DFT results

1. rhombohedral InBiSnS [R3m]: HSE06 (remark: doubtful: it includes the strain energy of another functional's geometry) energy of formation -0.15 eV/atom
2. hexagonal MgTiAu₂ [P6₃/mmc]: HSE06 density of states within about 0.2 eV of the Fermi level 0.369 states/eV per atom
3. tetragonal SiSe₂ [I4̄2d], +1.2% biaxial strain in the (001) plane: PBEsol (remark: without LO-TO splitting) top optical phonon 443 cm-1; vs experiment: unstrained SiSe2 (bulk chain structure of edge-sharing tetrahedra, Ibam): highest zone-centre phonon = 515 cm⁻¹ (Raman)
4. tetragonal Ag₂La₃In [P4/mmm]: PBEsol bulk modulus 56 GPa
5. zinc-blende CoN, -1.5% uniaxial strain along [110]: rSCAN density of states within about 0.2 eV of the Fermi level 0.691 states/eV per atom, mean Fermi velocity 5.198 10⁵ m/s
6. FrKI2 [R-3m]: r2SCAN volume 52.9 Å³/atom
7. YAuAgAl [F-43m], on the lattice of YAuAgIn: r2SCAN calculated band gap 0.00 eV
8. monoclinic GeTiO₄ [Cc], +1% biaxial strain in the (100) plane: HSE12 lowest optical phonon at the zone centre (negative if imaginary) 13.92 cm⁻¹
9. orthorhombic LaAg [Cmcm]: BEEF-vdW density of states within about 0.2 eV of the Fermi level 1.173 states/eV per atom, mean Fermi velocity 2.332 10⁵ m/s
10. wurtzite AlP [P6₃mc], at 0.5 GPa: GFN1-xTB (tight binding) volume 21.4 Å³/atom
11. Tl2CdGeS4 [I-42m]: PET-MAD-S 1.6 (machine-learned potential) (remark: without LO-TO splitting) top optical phonon 370 cm-1
12. orthorhombic Ga₂Al₂N₃P [Pmm2]: PBEsol lowest optical phonon at the zone centre (negative if imaginary) 134.9 cm⁻¹
13. cubic Li₃SbS₄ [P4̄3m], +0.5% biaxial strain in the (001) plane: MACE-MPA-0 (machine-learned potential) volume 22.5 Å³/atom
14. tetragonal NiPdIn₄ [P4/mmm]: r2SCAN volume 20.7 Å³/atom
15. orthorhombic LaY₃C₈ [Immm]: PBEsol bulk modulus 117 GPa
16. trigonal La₂SSeH₂ [P3̄m1]: vdW-DF3-opt2 (remark: without LO-TO splitting) top optical phonon 1054 cm-1
17. SrPbZnO2ICl [Cm]: MACE-MPA-0 (machine-learned potential) bulk modulus 24 GPa
18. monoclinic Rb₂LaScS₄ [P2/m]: r2SCAN (remark: without LO-TO splitting) top optical phonon 281 cm-1
19. BiAsTe3 [Cm]: r2SCAN+D3(BJ) lowest optical phonon at the zone centre (negative if imaginary) 17.25 cm⁻¹
20. rhombohedral AlBN₂ [R3m], +3% biaxial strain in the (0001) plane: SOGGA11 energy relative to the unstrained cell 24.73 meV/atom, mean in-plane stress, positive in tension 15.74 GPa
21. cubic W₆GeSi [Pm3̄]: SevenNet-0 (machine-learned potential) energy of formation -0.13 eV/atom
22. tetragonal RbMgP [P4/nmm]: PBEsol on HSE06 bands + SOC electron mobility at 300 K (mean over directions) 256.4 cm²/(V s), electron mobility at 300 K (in the basal plane) 274.4 cm²/(V s), electron mobility at 300 K (along c) 220.3 cm²/(V s), hole mobility at 300 K (mean over directions) 15.57 cm²/(V s), hole mobility at 300 K (in the basal plane) 21.43 cm²/(V s), hole mobility at 300 K (along c) 3.851 cm²/(V s)
23. rhombohedral InGeSbSe₄ [R3m]: rVV10 volume 26.5 Å³/atom
24. tetragonal Ba₂OTe [P4/nmm], +4.5% shear strain between [001] and [100]: PBEsol static permittivity 17.2